PBE gives InGa5AlSb7 in R3m (+1.6% biaxial strain in the (10-10) plane) a c lattice constant of 77.37 angstrom, a mass density of 5.034 g cm⁻³, a ⟨dNN⟩ of 2.720 angstrom, a distance from indium to the closest atom in its first coordination shell of 2.808 angstrom, a maximum first-shell bond length around indium of 2.890 angstrom and a strain perpendicular to the (10-10) plane of -0.936 %.
PET-OMat-S (machine-learned potential) gives V4Ni4SnSi3 in P-43m a bulk modulus K of 153 GPa.
optB88-vdW predicts that the tungsten nitride WN in P63/mmc (uniaxial strain ε = +2.25% along [1-100]) has a density of states N(E) averaged over approximately EF ± 0.2 eV of 0.331 states/eV per atom.
PET-OMat-S (machine-learned potential) gives the lead tin telluride PbSnTe2 in R-3m an average volume per atom of 34.2 Å³ per atom.
GFN1-xTB (tight binding) gives ordered AlP0.25As0.75 in P-43m (ε = +2% along [001], all other strain components zero) a strain-induced change in total energy of 2.498 meV per atom and a uniaxial stress σ (positive in tension) of 1.841 GPa.
PBE gives the platinum silicide PtSi in Pm-3m a bulk modulus K of 182 GPa.
LAK gives HfSi3C2Ge2 in Pm (remark: doubtful: it includes the strain energy of another functional's geometry) a formation energy of 0.14 eV atom⁻¹.
revTPSS gives the titanium ruthenium nickel silicide TiRuNi2Si8 in P2/m a density of states N(E) averaged over approximately EF ± 0.4 eV of 0.319 states/eV per atom.
PBE gives the zirconium tungsten nitride ZrW5N6 in C2/m (remark: doubtful: it includes the strain energy of another functional's geometry) a formation energy of -0.17 eV atom⁻¹.
PBEsol gives defect chalcopyrite CdGa2Te4 ((100)-plane biaxial strain: -1%) a hole effective mass (harmonic mean over directions) of 0.188 m_e, a strain-induced change in total energy of 1.140 meV per atom and an average in-plane stress (tensile positive) of -0.524 GPa.
PBE0 predicts that ordered Sc0.5Al0.25Ga0.25N in P-1 (P-1-type order, 60% pairs of dissimilar atoms) has a calculated band gap of 2.94 eV.
PBE gives MoTe2 in Pa-3 a mass density of 7.545 g cm⁻³, a ⟨dNN⟩ of 2.793 angstrom, an a of 6.761 angstrom and an average distance from the Mo site to its 6 nearest neighbors of 2.793 angstrom. When MoTe2 (P63/mmc) is measured, the density is 7.7 g/cm³.
PBE gives ordered Ta0.25Nb0.75O2 in C2/m (uniaxial strain ε = -1% along [100]) an average volume per atom of 12.0 Å³ per atom.
Stillinger-Weber (force field) predicts that ordered HgS0.5Se0.5 in Cm ((001) biaxial strain, ε∥ = +2.4%, ε⊥ = 0) has a strain-induced change in total energy of 12.21 meV per atom and an average in-plane stress (tensile positive) of 2.936 GPa.
LDA gives the titanium sulfide TiS2 in P-3m1 a lowest zone-centre optic mode frequency (negative when imaginary) of 197.2 cm^-1.
MS2 gives Ag3Pt intermetallic in Pm-3m ((001)-plane biaxial strain: +2.25%) a calculated band gap of 0.00 eV.
LDA gives Sc4InGaN6 in C2/m (remark: doubtful: it includes the strain energy of another functional's geometry) a formation energy of -1.78 eV atom⁻¹.
MACE-MPA-0 (machine-learned potential) gives the tantalum vanadium selenide TaVSe5 in I4mm (under 3 GPa pressure) an average volume per atom of 34.9 Å³ per atom.
PBEsol gives HfZrCN in P2/m (P2/m starting geometry (form 1)) an a of 5.616 angstrom, a b lattice parameter of 3.240 angstrom, a c lattice constant of 5.617 angstrom, a mass density of 10.20 g cm⁻³, a ⟨dNN⟩ of 2.288 angstrom and an interaxial angle β in the conventional cell of 109.5 °.
AM05 gives β-Ti an average volume per atom of 16.7 Å³ per atom. In experiments on it, the volume is 17.68 Å³/atom (298 K, diffraction).
GW (G₀W₀@PBEsol) gives the scandium indium gallium nitride ScInGaN3 in P3m1 a calculated min. direct gap of 2.620 eV.
PBE gives ordered CoNiGe0.5Si1.5 in Pm (uniaxial strain ε = +1% along [001]) a density of states N(E) averaged over approximately EF ± 0.2 eV of 0.351 states/eV per atom.
PBEsol gives ordered HgSe0.75Te0.25 in P3m1 (remark: doubtful) a formation energy of -0.20 eV atom⁻¹.
PBEsol gives ordered Mn3Si0.5Sn0.5C in P4/mmm ((001)-plane biaxial strain: +1.2%) an a of 5.427 angstrom, a c lattice constant of 3.748 angstrom, a mass density of 7.527 g cm⁻³, a ⟨dNN⟩ of 2.051 angstrom, a distance from silicon to the closest atom in its first coordination shell of 2.613 angstrom and a maximum first-shell bond length around silicon of 2.714 angstrom.